Computed values

We ran r2SCAN+rVV10 on Sc₂GeTe₄ (No. 12) and found that its κ_lat along the a axis at 300 K from the phonon Boltzmann equation in r2SCAN is 1.05 W/m·K, its κ_lat,b (300 K, BTE, r2SCAN) is 1.36 W/m·K, its c-axis κ_lat at 300 K from first-principles Boltzmann transport (r²SCAN) is 1.10 W/m·K, its cutoff MFP giving half of the total lattice thermal conductivity at 300 K by the BTE with the r2SCAN meta-GGA is 11.6 nm, its κ_L (avg., isotopically pure, 300 K, r2SCAN-BTE) is 1.17 W/m·K and its proportion of heat-carrying phonon scattering due to four-phonon interactions in an r2SCAN BTE calculation at 300 K is 12.9 %.
We ran r²SCAN on Hf₂N₂S (No. 71) and found that its κ_lat along the a axis at 300 K from the phonon Boltzmann equation in r2SCAN is 20.14 W/m·K, its κ_lat,b (300 K, BTE, r2SCAN) is 18.24 W/m·K, its c-axis κ_lat at 300 K from first-principles Boltzmann transport (r²SCAN) is 8.74 W/m·K, its cutoff MFP giving half of the total lattice thermal conductivity at 300 K by the BTE with the r2SCAN meta-GGA is 74.1 nm, its κ_L (avg., isotopically pure, 300 K, r2SCAN-BTE) is 15.81 W/m·K and its proportion of heat-carrying phonon scattering due to four-phonon interactions in an r2SCAN BTE calculation at 300 K is 11.1 %.
We ran r²SCAN on TiYSbO₆ (No. 149) and found that its κ_lat along the a axis at 300 K from the phonon Boltzmann equation in r2SCAN is 9.42 W/m·K, its κ_lat,b (300 K, BTE, r2SCAN) is 9.42 W/m·K, its c-axis κ_lat at 300 K from first-principles Boltzmann transport (r²SCAN) is 7.43 W/m·K, its cutoff MFP giving half of the total lattice thermal conductivity at 300 K by the BTE with the r2SCAN meta-GGA is 41.3 nm, its κ_L (avg., isotopically pure, 300 K, r2SCAN-BTE) is 8.78 W/m·K and its proportion of heat-carrying phonon scattering due to four-phonon interactions in an r2SCAN BTE calculation at 300 K is 3.0 %.
We ran r²SCAN on AgLaCa₂F₈ (No. 139) and found that its κ_lat along the a axis at 300 K from the phonon Boltzmann equation in r2SCAN is 2.88 W/m·K, its κ_lat,b (300 K, BTE, r2SCAN) is 2.88 W/m·K, its c-axis κ_lat at 300 K from first-principles Boltzmann transport (r²SCAN) is 2.71 W/m·K, its cutoff MFP giving half of the total lattice thermal conductivity at 300 K by the BTE with the r2SCAN meta-GGA is 17.5 nm, its κ_L (avg., isotopically pure, 300 K, r2SCAN-BTE) is 2.83 W/m·K and its proportion of heat-carrying phonon scattering due to four-phonon interactions in an r2SCAN BTE calculation at 300 K is 11.0 %.
When IrTe₆Br₃ (No. 167) is calculated with r2SCAN+rVV10, the κ_lat along the a axis at 300 K from the phonon Boltzmann equation in r2SCAN is 0.48 W/m·K, the κ_lat,b (300 K, BTE, r2SCAN) is 0.48 W/m·K, the c-axis κ_lat at 300 K from first-principles Boltzmann transport (r²SCAN) is 2.18 W/m·K, the cutoff MFP giving half of the total lattice thermal conductivity at 300 K by the BTE with the r2SCAN meta-GGA is 11.9 nm, the κ_L (avg., isotopically pure, 300 K, r2SCAN-BTE) is 1.06 W/m·K and the proportion of heat-carrying phonon scattering due to four-phonon interactions in an r2SCAN BTE calculation at 300 K is 15.0 %.
When pyrite-type MgSe₂ is calculated with r2SCAN+rVV10, the κ_lat along the a axis at 300 K from the phonon Boltzmann equation in r2SCAN is 7.40 W/m·K, the κ_lat,b (300 K, BTE, r2SCAN) is 7.40 W/m·K, the c-axis κ_lat at 300 K from first-principles Boltzmann transport (r²SCAN) is 7.40 W/m·K, the cutoff MFP giving half of the total lattice thermal conductivity at 300 K by the BTE with the r2SCAN meta-GGA is 42.3 nm, the κ_L (avg., isotopically pure, 300 K, r2SCAN-BTE) is 8.00 W/m·K and the proportion of heat-carrying phonon scattering due to four-phonon interactions in an r2SCAN BTE calculation at 300 K is 9.8 %.
When chalcopyrite CuBS₂ is calculated with r²SCAN, the κ_lat along the a axis at 300 K from the phonon Boltzmann equation in r2SCAN is 10.98 W/m·K, the κ_lat,b (300 K, BTE, r2SCAN) is 10.98 W/m·K, the c-axis κ_lat at 300 K from first-principles Boltzmann transport (r²SCAN) is 12.83 W/m·K, the cutoff MFP giving half of the total lattice thermal conductivity at 300 K by the BTE with the r2SCAN meta-GGA is 221.4 nm, the κ_L (avg., isotopically pure, 300 K, r2SCAN-BTE) is 11.76 W/m·K and the proportion of heat-carrying phonon scattering due to four-phonon interactions in an r2SCAN BTE calculation at 300 K is 8.0 %.
When Ca2ZnP2 (Cmc21) is calculated with r2SCAN+rVV10, the κ_lat along the a axis at 300 K from the phonon Boltzmann equation in r2SCAN is 4.50 W/m·K, the κ_lat,b (300 K, BTE, r2SCAN) is 2.12 W/m·K, the c-axis κ_lat at 300 K from first-principles Boltzmann transport (r²SCAN) is 3.11 W/m·K, the cutoff MFP giving half of the total lattice thermal conductivity at 300 K by the BTE with the r2SCAN meta-GGA is 34.8 nm, the κ_L (avg., isotopically pure, 300 K, r2SCAN-BTE) is 3.28 W/m·K and the proportion of heat-carrying phonon scattering due to four-phonon interactions in an r2SCAN BTE calculation at 300 K is 5.4 %.
We ran r2SCAN+rVV10 on ilmenite NaSbO₃ and found that its κ_lat along the a axis at 300 K from the phonon Boltzmann equation in r2SCAN is 12.72 W/m·K, its κ_lat,b (300 K, BTE, r2SCAN) is 12.72 W/m·K, its c-axis κ_lat at 300 K from first-principles Boltzmann transport (r²SCAN) is 3.35 W/m·K, its cutoff MFP giving half of the total lattice thermal conductivity at 300 K by the BTE with the r2SCAN meta-GGA is 44.2 nm, its κ_L (avg., isotopically pure, 300 K, r2SCAN-BTE) is 9.63 W/m·K and its proportion of heat-carrying phonon scattering due to four-phonon interactions in an r2SCAN BTE calculation at 300 K is 7.0 %.
Experimentally, SnSe2 (P-3m1) has a thermal conductivity of 6.9 W/(m K) (single crystal, in the basal plane, 300 K, laser flash) and a thermal conductivity of 0.9 W/(m K) (single crystal, along c, 300 K, laser flash). When SnSe2 (Fd-3m) is calculated with r²SCAN, the κ_lat along the a axis at 300 K from the phonon Boltzmann equation in r2SCAN is 3.68 W/m·K, the κ_lat,b (300 K, BTE, r2SCAN) is 3.68 W/m·K, the c-axis κ_lat at 300 K from first-principles Boltzmann transport (r²SCAN) is 3.68 W/m·K, the cutoff MFP giving half of the total lattice thermal conductivity at 300 K by the BTE with the r2SCAN meta-GGA is 62.4 nm, the κ_L (avg., isotopically pure, 300 K, r2SCAN-BTE) is 3.75 W/m·K and the proportion of heat-carrying phonon scattering due to four-phonon interactions in an r2SCAN BTE calculation at 300 K is 4.5 %.
We ran r²SCAN on SrBiO3 (P21/c) and found that its κ_lat along the a axis at 300 K from the phonon Boltzmann equation in r2SCAN is 1.95 W/m·K, its κ_lat,b (300 K, BTE, r2SCAN) is 1.83 W/m·K, its c-axis κ_lat at 300 K from first-principles Boltzmann transport (r²SCAN) is 1.92 W/m·K, its cutoff MFP giving half of the total lattice thermal conductivity at 300 K by the BTE with the r2SCAN meta-GGA is 16.3 nm, its κ_L (avg., isotopically pure, 300 K, r2SCAN-BTE) is 1.90 W/m·K and its proportion of heat-carrying phonon scattering due to four-phonon interactions in an r2SCAN BTE calculation at 300 K is 16.2 %.
We ran r2SCAN+rVV10 on InNaS₂ (No. 166) and found that its κ_lat along the a axis at 300 K from the phonon Boltzmann equation in r2SCAN is 3.79 W/m·K, its κ_lat,b (300 K, BTE, r2SCAN) is 3.79 W/m·K, its c-axis κ_lat at 300 K from first-principles Boltzmann transport (r²SCAN) is 2.14 W/m·K, its cutoff MFP giving half of the total lattice thermal conductivity at 300 K by the BTE with the r2SCAN meta-GGA is 12.2 nm, its κ_L (avg., isotopically pure, 300 K, r2SCAN-BTE) is 3.25 W/m·K and its proportion of heat-carrying phonon scattering due to four-phonon interactions in an r2SCAN BTE calculation at 300 K is 9.1 %.